{"formula": "LaAg2Al2", "sg": "I4/mmm", "case": "+3% uniaxial strain along [110]", "xc": "HSE06 hybrid DFT", "computed band gap E_g [eV]": 0.0}
{"formula": "LuAgO2", "sg": "P63/mmc", "xc": "HSE06 hybrid DFT", "computed band gap E_g [eV]": 3.6}
{"formula": "omega-zirconium", "xc": "DFT (PBEsol)", "remark": "without LO-TO splitting", "highest phonon wavenumber at q = 0 (without LO–TO splitting) [1/cm]": 148}
{"formula": "Hf2CN4", "sg": "#164", "xc": "RPA@r2SCAN", "ΔH_f [eV per atom]": -1.1}
{"formula": "BeCdSe2", "sg": "#31", "xc": "r2SCAN meta-GGA", "average electron effective mass [m_e]": 0.18}
{"formula": "TlAgSe", "sg": "P4/nmm", "measured": "TlAgSe (Pnma): volume = 25.11 Å³/atom (diffraction)", "xc": "PET-MAD-S 1.6 (machine-learned potential)", "volume [Å^3/atom]": 26}
{"formula": "Sr6Ag3AlSn2", "sg": "#5", "case": "+2% uniaxial strain along [001]", "xc": "MS1", "density of states N(E) averaged over approximately E_F ± 0.4 eV [states/eV per atom]": 0.713}
{"formula": "Nb2TiSiC4", "sg": "#156", "case": "+2.4% uniaxial strain along [11-20]", "xc": "HSE06 hybrid DFT", "density of states N(E) averaged over approximately E_F ± 0.2 eV [states/eV per atom]": 0.217, "elastic strain energy [meV/atom]": 3.004, "tension-positive uniaxial stress [GPa]": 3.165}
{"formula": "Hf4GaSnN2", "sg": "#187", "xc": "r2SCAN+SOC", "ΔH_f [eV per atom]": -1.1}
{"formula": "Mg2Hg2Se3Te", "sg": "#156", "xc": "SevenNet-l3i5 (machine-learned potential)", "C44 [GPa]": 11.74, "ν_VRH": 0.349, "speed of sound (longitudinal, polycrystalline) [km s⁻¹]": 3.211, "polycrystalline transverse sound velocity [km s⁻¹]": 1.548, "θ_D from elastic constants [K]": 165.4}
{"formula": "Sc3InGa2N6", "sg": "#156", "xc": "DFT (PBEsol)", "harmonic mean of the directional hole effective masses [m_e]": 0.488}
{"formula": "ZrTiMoLi", "sg": "#216", "xc": "PET-MAD-S 1.6 (machine-learned potential)", "G_Hill [GPa]": 33.66, "Hill-averaged Young's modulus [GPa]": 91.59, "C11 [GPa]": 161.3, "C12 [GPa]": 83.68, "C44 [GPa]": 30.59, "ν_VRH": 0.361}
{"formula": "Zn2GeSiSb4", "sg": "I-4", "xc": "DFT (PBEsol)", "remark": "doubtful: the gap is so narrow that the bands may be crossed or inverted", "computed lowest direct band-gap energy E_dir [eV]": 0.169}
{"formula": "K5AuCl4", "sg": "C2/m", "xc": "r2SCAN meta-GGA", "volume [Å^3/atom]": 32}
{"formula": "rhombohedral barium bismuth oxide", "case": "+2.25% biaxial strain in the (11-20) plane, other dimensions held", "xc": "DFT (PBEsol)", "remark": "doubtful: the cells may differ in a second way, such as a distortion that only some of them made, so their differences needn't come from the stated change", "elastic strain energy [meV/atom]": 10.38}
{"formula": "Hf2PbGeO8", "sg": "Cmm2", "xc": "HSE03", "computed band gap E_g [eV]": 2.6}
{"formula": "TaNbPd", "sg": "#129", "xc": "r2SCAN meta-GGA", "lattice parameter a [Å]": 3.289, "c [Å]": 9.384, "volumetric mass density [g/cm^3]": 12.44, "mean distance to the closest neighbouring atom [Å]": 2.746}
{"formula": "A15 Fe", "sg": "Pm-3n", "case": "-1.2% biaxial strain in the (001) plane", "measured": "unstrained Fe (fcc, Fm-3m): ordered moment = 0.7 μB (for Fe, metastable fcc phase)", "xc": "optB86b-vdW", "density of states N(E) averaged over approximately E_F ± 0.2 eV [states/eV per atom]": 1.233, "spin polarization around the Fermi energy [%]": 4.38, "maximum spin magnetic moment on a single atom [Bohr magnetons]": 2.252}
{"formula": "CuAl2-type Ta2Ni", "case": "-3% biaxial strain in the (001) plane", "xc": "EAM (force field)", "elastic strain energy [meV/atom]": 21.20, "average in-plane stress (tensile positive) [GPa]": -6.985}
{"formula": "FrK4Br5", "sg": "Immm", "xc": "DFT (PBEsol)", "volume [Å^3/atom]": 38}
{"formula": "In2GaAlAs4", "sg": "#38", "xc": "r2SCAN meta-GGA", "computed lowest direct band-gap energy E_dir [eV]": 0.603}
{"formula": "Cs2Cd2SnTe4", "sg": "#12", "case": "-1% uniaxial strain along [100]", "xc": "r2SCAN meta-GGA", "lattice parameter a [Å]": 17.23, "b lattice parameter [Å]": 4.724, "c [Å]": 9.016, "volumetric mass density [g/cm^3]": 5.337, "mean distance to the closest neighbouring atom [Å]": 3.105, "shortest bond length from Te to its first coordination sphere [Å]": 2.768}
{"formula": "MnPt5", "sg": "#65", "case": "-2% biaxial strain in the (010) plane", "xc": "PBEsol+DMFT", "computed band gap E_g [eV]": 0.0}
{"formula": "half-Heusler HfPdSn", "xc": "PBEsol on HSE06 bands + SOC", "isotropic average of the electron mobility at room temperature [cm²/(V s)]": 225.4, "300 K electron mobility averaged within the strain plane [cm²/(V s)]": 225.4, "electron mobility μ_e normal to the strain plane at room temperature [cm²/(V s)]": 225.4, "hole mobility at room temperature averaged over x, y and z [cm²/(V s)]": 113.8, "mean mobility of holes parallel to the strained plane at room temperature [cm²/(V s)]": 113.8, "component of the hole mobility tensor normal to the strained plane at room temperature [cm²/(V s)]": 113.8}